MgLaZn2Ga (I-4m2, no. 119) by rSCAN => calculated band gap 0.00 eV
Sc3HfZr2P6 (C2/m, no. 12) by hybrid DFT (HSE06) => calculated band gap 0.00 eV
WC-type MoP, +1.5% (0001) biaxial strain, out-of-plane dimension fixed by DFT (LDA) => calculated band gap 0.00 eV [measured: unstrained MoP (P-6m2): band gap = 0 eV (a metal, no gap)]
Ba2WO5 (Pnma) by hybrid DFT (HSE06) => calculated band gap 4.27 eV [measured: band gap = 3.9 eV (powder, UV-vis diffuse reflectance)]
Ag2CdSnSe4 (I-42m) by MS2 (remark: doubtful: the gap is so narrow that the bands may be crossed or inverted) => calculated band gap 0.04 eV
GaS (R-3m, no. 166), -1% strain applied along the [11-20] axis by DFT (LDA) => calculated band gap 1.39 eV [measured: GaS (3-layer polytype, R-3m): band gap = 2.55 eV (film, room-temperature photoluminescence)]
Au (Im-3m) by SCAN => calculated band gap 0.00 eV [measured: Au (Fm-3m): band gap = 0 eV (a metal, no gap)]
MnAl (P4/mmm, no. 123), at 15 GPa by hybrid DFT (HSE06) => calculated band gap 0.00 eV